Simulation summary

[rMS-RPBEl] Mg3BN3 [P4/mmm]: average volume per atom = 11.0 Å^3/atom [experimental value: Mg3BN3 (P63/mmc): volume 12.46 Å³/atom (diffraction)]
[PBEsol] Gd2MnFe2 [Immm], under an applied pressure of 2.5 GPa (remark: without LO-TO splitting): ω_max(Γ) = 237 cm⁻¹